Formula & Symmetry & Case & Theory & Remark & Result & expt. \\
\hline
KB$_{3}$S$_{5}$ & P1 & -2.4% [010] uniaxial strain & GW (G0W0@HSE06) & - & calculated smallest direct gap 4.631 eV & - \\
ZrS$_{2}$ & R$\bar{3}$m & - & r²SCAN+rVV10 & - & volume 23 Å³ per atom & - \\
Pb$_{3}$As$_{4}$ & P$\bar{4}$3m & - & r²SCAN & - & formation energy 0.1 eV per atom & - \\
Bi$_{2}$Mg$_{4}$O & I4/mmm & - & HSEsol & - & volume 20 Å³ per atom & - \\
SnNiCu & P4/nmm & - & r²SCAN & - & density of states within about 0.2 eV of the Fermi level 0.554 states/eV per atom; Drude plasma energy (mean over directions) 6.431 eV; Drude plasma energy (in the basal plane) 6.136 eV; Drude plasma energy (along c) 6.986 eV; resistivity times mean free path, ρλ (mean over directions) 8.565 10⁻¹⁶ Ω m²; resistivity times mean free path, ρλ (in the basal plane) 9.146 10⁻¹⁶ Ω m² & - \\
ZrCl4 & I-42m & at 4 GPa & HSE06+BSE & - & binding energy of the lowest direct exciton 1.468 eV; energy of the lowest bright exciton 4.096 eV; refractive index at 589 nm with excitons 2.048 & - \\
Mg$_{3}$Cd$_{4}$Se$_{2}$Te$_{5}$ & R3m & - & AK13 & - & hole mass (harmonic mean over directions) 0.527 m_e & - \\
Ni$_{5}$Re & P$\bar{6}$2m & - & HSE06 & - & lowest optical phonon at the zone centre (negative if imaginary) 131.2 cm⁻¹ & - \\
SnSi$_{7}$ & Cm & - & PBEsol & - & lowest optical phonon at the zone centre (negative if imaginary) 65.87 cm⁻¹ & - \\
Ga$_{3}$AuSr & I4mm & - & HSE06 & - & density of states within about 0.2 eV of the Fermi level 0.312 states/eV per atom & - \\
AlIn$_{3}$Sc$_{2}$N$_{6}$ & C2/m & - & r²SCAN+D3(BJ) & - & formation energy -0.9 eV per atom & - \\
PbSnCd$_{2}$PAs$_{3}$ & P1 & - & r²SCAN & - & formation energy -0.1 eV per atom & - \\
Sn3ZnO4 & Amm2 & -1% biaxial strain in the (001) plane & r²SCAN+D3(BJ) & - & volume 17 Å³ per atom & - \\
Mg$_{3}$Te$_{2}$S & Cc & -0.75% isotropic strain within the (001) plane & PBEsol & - & lowest optical phonon at the zone centre (negative if imaginary) 40.30 cm⁻¹; mean electronic relative permittivity 5.309; long-wavelength refractive index (mean over directions) 2.304 & - \\
marcasite-type RuN$_{2}$ & - & - & PET-OMAD-S (machine-learned potential) & - & lowest optical phonon at the zone centre (negative if imaginary) 168.9 cm⁻¹ & - \\
BiAg$_{5}$Ba$_{2}$Se$_{5}$S & Cm & - & r²SCAN+rVV10 & - & calculated band gap 1.1 eV & - \\
Sn$_{2}$Ni$_{5}$Ru & I4/mmm & - & PBEsol & - & lowest optical phonon at the zone centre (negative if imaginary) 66.21 cm⁻¹ & - \\
CdSiP$_{2}$ & I$\bar{4}$2d & +1.5% [100] uniaxial strain & HSE06 & - & calculated band gap 2.0 eV & unstrained CdSiP2 (chalcopyrite, I-42d): band gap = 2.2 eV (298 K) \\
PtNi$_{2}$CrN & P4/mmm & - & r²SCAN & - & net magnetic moment 0.8 μB per atom & - \\
Al$_{3}$Zn$_{2}$Y & P6/mmm & - & HSE06 & doubtful: it includes the strain energy of another functional's geometry & formation energy -0.3 eV per atom & - \\
Cu$_{2}$Ti & Fd$\bar{3}$m & - & HSE06 & - & net magnetic moment 0.8 μB per atom & - \\
SnNiRhHf & F$\bar{4}$3m & - & SevenNet-0 (machine-learned potential) & - & volume 17 Å³ per atom & - \\
IrRuNbMg & F$\bar{4}$3m & - & PBEsol & - & longitudinal speed of sound in a polycrystal 5.682 km/s; transverse speed of sound in a polycrystal 3.091 km/s; elastic Debye temperature 416.6 K & - \\
hexagonal GaS & - & +0.75% [0001] uniaxial strain & r²SCAN+D4 & - & calculated smallest direct gap 2.271 eV & unstrained GaS (P63/mmc): smallest direct gap = 2.92 eV (modulated reflectance at room temperature) \\
ScYB$_{4}$ & Immm & - & PBEsol & - & longitudinal speed of sound in a polycrystal 9.635 km/s; transverse speed of sound in a polycrystal 6.246 km/s; elastic Debye temperature 920.7 K & - \\
Cu$_{4}$NiRu & P4/mmm & - & SevenNet-l3i5 (machine-learned potential) & - & elastic constant C44 89.04 GPa; Poisson's ratio (Hill average) 0.380; longitudinal speed of sound in a polycrystal 5.152 km/s; transverse speed of sound in a polycrystal 2.267 km/s; elastic Debye temperature 333.1 K & - \\
SiO2 & P21/c & -0.75% biaxial strain in the (100) plane & Vashishta (force field) & - & mean in-plane stress, positive in tension -0.252 GPa & - \\
RhVSb & F$\bar{4}$3m & at p = 7.5 GPa & HSE06 & - & density of states within about 0.2 eV of the Fermi level 0.433 states/eV per atom; spin polarisation near the Fermi level 49.94 %; largest spin moment on one atom 1.416 μB & - \\
Sn$_{3}$HfO$_{8}$ & I$\bar{4}$2m & - & evGW0@PBEsol & - & calculated band gap 3.3 eV & - \\
Ga$_{3}$La$_{2}$Eu & P4/mmm & - & r²SCAN & - & elastic constant C13 39.86 GPa; elastic constant C33 68.81 GPa; elastic constant C44 38.91 GPa; largest spin moment on one atom 6.906 μB; Poisson's ratio (Hill average) 0.265; longitudinal speed of sound in a polycrystal 3.604 km/s & - \\
SnCdK$_{2}$O$_{4}$ & I$\bar{4}$ & - & GW (G0W0@HSE06) & - & calculated smallest direct gap 3.894 eV & - \\
Ga$_{2}$InAgBa & Imm2 & - & vdW-DF-cx & - & volume 24 Å³ per atom & - \\